Simulation summary

compound; space group; case; functional; remark; ionization potential [eV]; lab value
ordered In0.5Ga0.5Se; P-3m1, No. 164; freestanding sheet, layer number N = 1; HSE06@PBE; doubtful; 6.49; -
AsSbSTe2; -; freestanding sheet, in-plane strain ε_xx = ε_yy = +1.6%; LDA; doubtful; 6.00; -
stishovite (SiO2); P42/mnm; (100) surface, 8.4 Å film; HSE06@PBE; -; 10.06; SiO2 (amorphous): ionisation energy = 9.4 eV
ordered In0.5Al0.5Sb(11-20) slab; R3m, No. 160; slab thickness = 9.0 Å; PBE; -; 4.58; -
ordered Zr0.75Ti0.25Se2; Pmm2, No. 25; freestanding sheet, layer number N = 1; r2SCAN; doubtful; 6.10; -
Mg3SSeTe(11-20) slab; P3m1, No. 156; slab thickness = 10.6 Å; HSE06@PBE; -; 6.03; -
SiS2; -; (110) film, about 10 Å thick, with O for the outermost S; HSE06@PBE; -; 8.40; -
GeS2; -; freestanding sheet; HSE06; -; 6.43; -
In2GaAs3(100) slab; Imm2, No. 44; slab thickness = 8.4 Å; PBEsol; -; 4.94; -
tetragonal GeO2(100) slab; -; slab thickness = 4.5 Å; WC; -; 8.59; -
ordered ZnS0.5Se0.5(11-20) slab; P3m1, No. 156; slab thickness = 3.9 Å; HSE06@PBE; -; 6.95; -
alpha-CuInSe2(110) slab; -; slab thickness = 6.2 Å; LDA; -; 5.25; CuInSe2 (I-42d): ionisation energy = 5.65 eV (single crystal, (011) face, photoelectron spectroscopy)
SiGe; R-3m; (0001) surface, 12.8 Å film, hydrogen-capped; PBEsol; -; 4.55; -
ordered GeS0.5Te0.5(010) slab; Cm, No. 8; slab thickness = 10.0 Å; TPSS; -; 4.66; -
A-type Sc2O3(0001) slab; -; slab thickness = 11.1 Å; r2SCAN; -; 7.30; -
ScIn3Te4(100) slab; I-42m, No. 121; slab thickness = 12.4 Å; PBEsol; -; 4.98; -